Computed values

When CdAg2GeS4 (space group I-4) (under biaxial strain of +1.5% in the (001) plane) is calculated with DD-RSH-CAM, the calculated energy band gap is 2.45 eV. Measurements on unstrained CdAg2GeS4 (Pna21) find a band gap of 2.32 eV (UV/vis/NIR diffuse reflectance). We ran HSE06 hybrid DFT on Al7Ru (space group Fmmm) and found that its calculated energy band gap is 0.00 eV. When B3 magnesium selenide (under biaxial strain of -1.2% in the (111) plane) is calculated with DFT (PBEsol), the calculated energy band gap is 2.52 eV. In the lab, unstrained MgSe (zinc blende, F-43m) shows a band gap of 4.05 eV (300 K). We ran HSE06 hybrid DFT on Mo2Ta3 (space group I4/mmm) and found that its calculated energy band gap is 0.00 eV. When Ag4AuSn (space group C2) is calculated with r²SCAN+SOC, the calculated energy band gap is 0.00 eV. We ran r2SCAN meta-GGA on PbGa4 (space group I4/m) and found that its calculated energy band gap is 0.00 eV. When LiGaSe2 (space group P-4m2) is calculated with DFT-LDA, the calculated energy band gap is 1.14 eV. Experimentally, LiGaSe2 (Pna21) has a band gap of 3.57 eV. We ran TASK on SbP3 (space group R3) and found that its calculated energy band gap is 1.21 eV. When AlGa4AgSe8 (space group P-42m) is calculated with HSE06 hybrid DFT, the calculated energy band gap is 1.47 eV. When ε-FeSi-type nickel monosilicide is calculated with vdW-DF2, the calculated energy band gap is 0.00 eV. Experiment gives NiSi (Pnma) a band gap of 0 eV (a metal, no gap). We ran rMS-RPBEl on HgZnAg8Sr2 (space group P-6m2) and found that its calculated energy band gap is 0.00 eV. We ran HSEsol on In3NPAs (space group P3m1) (at 1 GPa) and found that its calculated energy band gap is 0.00 eV. When corundum-type gallium oxide (under biaxial strain of -2.4% in the (10-10) plane) is calculated with HISS, the calculated energy band gap is 6.05 eV. In the lab, unstrained Ga2O3 (α, corundum, R-3c) shows a band gap of 5.1 eV. When AgZn2Nb (space group P4/mmm) is calculated with DFT (PBEsol), the calculated energy band gap is 0.00 eV. We ran PBEsol+D3(BJ) on Ga2AsSb (space group Pmn2_1) and found that its calculated energy band gap is 0.00 eV. Experiment gives GaAs0.5Sb0.5 (alloy, F-43m) a band gap of 0.81 eV. We ran WC on MnPd2 (space group C2/m) (remark: not the ground state) and found that its calculated energy band gap is 0.00 eV. We ran HSE06 hybrid DFT on TaVGe (space group P4/nmm) and found that its calculated energy band gap is 0.00 eV. When NiAu4Ag (space group P4/mmm) (+3% shear strain between [100] and [001]) is calculated with HSE06 hybrid DFT, the calculated energy band gap is 0.00 eV. We ran HSE06 hybrid DFT on GaInTiY (space group F-43m) (using the YScInGa cell parameters) and found that its calculated energy band gap is 0.00 eV. When RbBr3 (space group P-1) (on the lattice of KBr3) is calculated with GW (G₀W₀@PBE), the calculated energy band gap is 3.99 eV. We ran HISS+SOC on SnLaMg (space group P4/nmm) and found that its calculated energy band gap is 0.00 eV. When Ni2YbSi2 (space group I4/mmm) (under biaxial strain of -1.5% in the (100) plane) is calculated with HSE06 hybrid DFT, the calculated energy band gap is 0.00 eV. We ran DFT (PBEsol) on RhPt4Al5 (space group P4/mmm) (on the lattice of RhNi4Al5) and found that its calculated energy band gap is 0.00 eV. When Mo4WNb (space group Cmmm) is calculated with HSE06 hybrid DFT, the calculated energy band gap is 0.00 eV. We ran HSE06 hybrid DFT on Rb2S (space group P42/mnm) and found that its calculated energy band gap is 2.09 eV. We ran HSE06 hybrid DFT on MgSrO2 (space group P3_121) and found that its calculated energy band gap is 4.79 eV. When alpha-strontium disilicide is calculated with DFT-LDA, the calculated energy band gap is 0.00 eV. When it is measured, the band gap is 0.04 eV (infrared optical conductivity). We ran DSH on Ta2AgLiO6 (space group R3) and found that its calculated energy band gap is 4.87 eV. When GaAl2Lu2N5 (space group R-3m) (uniaxial strain ∥ [1-100]: -3.6%) is calculated with TASK, the calculated energy band gap is 1.87 eV. We ran r²SCAN+rVV10 on Al2SbBi (space group I-42d) and found that its calculated energy band gap is 1.09 eV. When IGZO (space group R3m) (-4.5% strain along [11-20], no Poisson relaxation) is calculated with HSE06 hybrid DFT, the calculated energy band gap is 3.13 eV. In the lab, unstrained InGaZnO4 (phase not stated) shows a band gap of 3.4 eV. We ran LDA (VWN) on Sc3As2S (space group Immm) (-3% biaxial strain in the (100) plane) and found that its calculated energy band gap is 0.00 eV.